First-principles data

Experiment gives Si3N4 (P63/m) a volume of 10.40 Å³/atom (295 K, diffraction). At the PBE+D3(BJ) level, willemite-II trisilicon tetranitride shows an average volume per atom of 9.6 Å3/atom. At the DFT (PBEsol) level, Sc5In2N7 (C2/m, #12) (-0.8% biaxial strain in the (010) plane) shows a calculated band-gap energy of 0.81 eV. According to HSE06@PBE, LaTaO4 (P-4m2) (on the lattice of YTaO4) has a calculated band-gap energy of 3.30 eV. According to LAK, MgSnSi2O7 (C2, #5) has a calculated band-gap energy of 4.14 eV. According to optB88-vdW, MoSTe (R3m) (-2.4% biaxial strain in the (0001) plane, other dimensions held) has an E_strain of 17.24 meV/atom and a mean in-plane stress σ∥ (positive = tensile) of -5.528 GPa. At the PBE+SOC level, MgGePBi (R3m, #160) (+0.8% uniaxial strain along [1-100]) (remark: doubtful) shows a N(E) within ~0.2 eV of EF of 0.383 states/eV per atom. At the revTPSS level, NaLaTi2O6 (sodium lanthanum titanate) (Fm-3m, #225) shows a calculated band-gap energy of 1.90 eV. At the WC level, PdSb (palladium monoantimonide) (Fm-3m, #225) (remark: doubtful: it includes the strain energy of another functional's geometry) shows an E − E(P63/mmc) of 203.5 meV/atom.